{"compound": "TlAgTe2", "space_group": "I-4m2", "method": "PBE0", "computed energy gap [eV]": 0.00, "experiment": "TlAgTe2 (phase not stated): band gap 0.6 eV"}
{"compound": "topaz-OH (Al2H2O6Si)", "space_group": "Pnma", "method": "vdW-DF3-opt2", "formation energy per atom [eV per atom]": -2.56}
{"compound": "mullite-type Bi2Ga4O9", "method": "HSE", "mean atomic volume [Å³/atom]": 13.1, "experiment": "volume 12.27 Å³/atom (293 K, diffraction)"}
{"compound": "β-beryllium diiodide", "method": "RPBE", "remark": "it relaxed far from the starting structure", "computed minimum direct band gap [eV]": 4.14}
{"compound": "zircon-type lutetium vanadate", "space_group": "I41/amd", "system": "at the r2SCAN geometry", "method": "B3LYP", "computed minimum direct band gap [eV]": 4.76, "experiment": "band gap 3.8 eV (single crystal)"}
{"compound": "intermetallic CeIn3", "space_group": "Pm-3m", "method": "r²SCAN+D3", "a-axis length [Å]": 4.665, "experiment": "a = 4.68 Å (AuCu3 type)"}
{"compound": "iridium", "method": "HSEsol", "magnetization M [μB per atom]": 0.00}
{"compound": "Ba2EuSbO6", "space_group": "Fm-3m", "method": "HSE", "spin moment per Eu atom [μ_B]": 5.87}
{"compound": "intermetallic Co2TiGa", "space_group": "Fm-3m", "method": "rVV10", "a-axis length [Å]": 5.858, "experiment": "a = 5.85 Å (Heusler)"}
{"compound": "LaNiO2", "space_group": "P4/mmm", "method": "r²SCAN0", "aggregate shear modulus [GPa]": 88.5, "isotropic modulus of elasticity E [GPa]": 225, "isotropic Poisson's ratio": 0.270, "stiffness matrix element C11 [GPa]": 350, "stiffness matrix element C12 [GPa]": 141, "stiffness matrix element C13 [GPa]": 66.0}
{"compound": "potassium copper niobium sulfide (K2CuNbS4)", "space_group": "Fddd", "method": "RPBE", "mean atomic volume [Å³/atom]": 30.1, "experiment": "volume 26.50 Å³/atom (diffraction)"}
{"compound": "gallium chloride", "space_group": "C2/m", "method": "B3LYP", "remark": "it relaxed far from the starting structure", "a-axis length [Å]": 18.037, "lattice constant b [Å]": 11.133, "c lattice constant [Å]": 10.462, "unit cell parameter beta [°]": 135.26}